Q: What does Boltzmann equation in the hybrid HSE06 give for cubic KTO (temperature: 300)?
A: The mean lattice thermal conductivity at 300 K by the Boltzmann equation in HSE06 is 6.43 W/(m K), the lattice thermal conductivity in its worst direction at 300 K by the Boltzmann equation in HSE06 is 6.43 W/(m K), the ratio of the best direction's lattice thermal conductivity to the worst's at 300 K by the Boltzmann equation in HSE06 is 1.00, the mean width of the phonons, as a share of their frequency, at 300 K by the Boltzmann equation in HSE06 is 4.69 % and the share of the lattice thermal conductivity that is tunnelling between modes at 300 K by the Boltzmann equation in HSE06 is 10.31 %.
Experimentally, it has a thermal conductivity of 13.1 W/(m K) (300 K).

Q: What does r2SCAN's bands fitted to HSE06's (with spin-orbit coupling) give for Hf2In3Li3Ni4PbZr2 (space group Cm) (temperature: 300, bands: hse06, carriers: electrons, doping: 19)?
A: The band gap of the bands used, in HSE06 with spin-orbit coupling is 0.59 eV.